Simulation summary

According to r2SCAN+rVV10, BaZnAl [Cmcm, no. 63] has an average volume per atom of 30.7 Å³ per atom.

At the r2SCAN level, LiCdPS4 [I-4, no. 82] shows an average volume per atom of 23.6 Å³ per atom.

According to r2SCAN, Y3Mg3AgAl2 [P-62m] has an average volume per atom of 23.6 Å³ per atom.

According to r2SCAN, Cu2TiSe3 [C2/m, no. 12] has an average volume per atom of 19.5 Å³ per atom.

According to r2SCAN, CaNi4Ge [Cmmm, no. 65] has an average volume per atom of 13.8 Å³ per atom.

At the r2SCAN+U level, Cu2MnO4 [Fddd] shows an average volume per atom of 11.2 Å³ per atom.

According to r2SCAN, Ti8GaSi2 [C2/m, no. 12] has an average volume per atom of 16.1 Å³ per atom.

According to r2SCAN+U, KBa2UO5 [Immm, no. 71] has an average volume per atom of 19.7 Å³ per atom.

According to r2SCAN+rVV10, RhTeI [C2/m] has an average volume per atom of 27.9 Å³ per atom.

At the r2SCAN level, Mg3InGa4 [Pmma, no. 51] shows an average volume per atom of 19.4 Å³ per atom.

According to r2SCAN, Ba2Ag3ZnIn4 [P-4m2, no. 115] has an average volume per atom of 26.7 Å³ per atom.

At the r2SCAN level, La2O2(O2) [Amm2, no. 38] shows an average volume per atom of 15.5 Å³ per atom.

According to r2SCAN, SrCu3Pd4O12 [Im-3] has an average volume per atom of 10.6 Å³ per atom.

At the r2SCAN level, Fe3Rh12Pt [P4/mmm, no. 123] shows an average volume per atom of 13.6 Å³ per atom.

At the r2SCAN level, Ag5ZnGa [P4/mmm] shows an average volume per atom of 17.6 Å³ per atom.

According to r2SCAN, Hf2Zn3Ga [Fmmm] has an average volume per atom of 16.5 Å³ per atom.

According to r2SCAN, Sr2NdCu2GaO7 [Ima2, no. 46] has an average volume per atom of 13.3 Å³ per atom.

At the r2SCAN level, Cs3LiF4 [C2/m, no. 12] shows an average volume per atom of 22.2 Å³ per atom.

At the r2SCAN level, Ti5Ta2Rh [Fmm2, no. 42] shows an average volume per atom of 16.6 Å³ per atom.

According to r2SCAN, Ce5Y3N8 [R-3m, no. 166] has an average volume per atom of 15.8 Å³ per atom.

According to r2SCAN+rVV10, La5Ga2Te2 [Cmce, no. 64] has an average volume per atom of 31.2 Å³ per atom.

At the r2SCAN+U+rVV10 level, Rb2AgCuBr4Cl2 [I4/mmm] shows an average volume per atom of 27.4 Å³ per atom.

According to r2SCAN, NaBaNdGe3O9 [P212121, no. 19] has an average volume per atom of 14.8 Å³ per atom. Measurements on NaBaNdGe3O9 (P212121) find a volume of 14.76 Å³/atom (diffraction).

According to r2SCAN, NbMnAs2 [Pnma, no. 62] has an average volume per atom of 16.7 Å³ per atom.

According to r2SCAN, Ti6Pd5Pt [Immm, no. 71] has an average volume per atom of 15.4 Å³ per atom.

According to r2SCAN, CaRuGe2 [P21/m] has an average volume per atom of 19.8 Å³ per atom.

At the r2SCAN+rVV10 level, BaSrPbBr6 [P-31c, no. 163] shows an average volume per atom of 39.0 Å³ per atom.

According to r2SCAN, SrInTaO5 [C2/c, no. 15] has an average volume per atom of 14.9 Å³ per atom.

According to r2SCAN, Cu4S2Cl5 [P-1, no. 2] has an average volume per atom of 22.8 Å³ per atom.

At the r2SCAN level, Sr5Ga2Sn5 [C2/m] shows an average volume per atom of 32.3 Å³ per atom.

At the r2SCAN level, WFeCo2 [P4/mmm, no. 123] shows an average volume per atom of 11.6 Å³ per atom.

According to r2SCAN, Ba2CoNi4Ge4 [C2/m, no. 12] has an average volume per atom of 19.3 Å³ per atom.